[optB88-vdW] CdCl2-type cobalt chloride in R3̄m, rhombohedral: cell volume per atom = 20.4 A^3/atom; vs experimental value: volume = 21.09 Å³/atom (diffraction)
[BLYP] fluorite-type strontium chloride in Fm3̄m, cubic (remark: of the electrons alone, at long wavelengths): refractive index n = 1.67, Δn = 0.000; vs experimental value: refractive index = 1.65 (at 589 nm)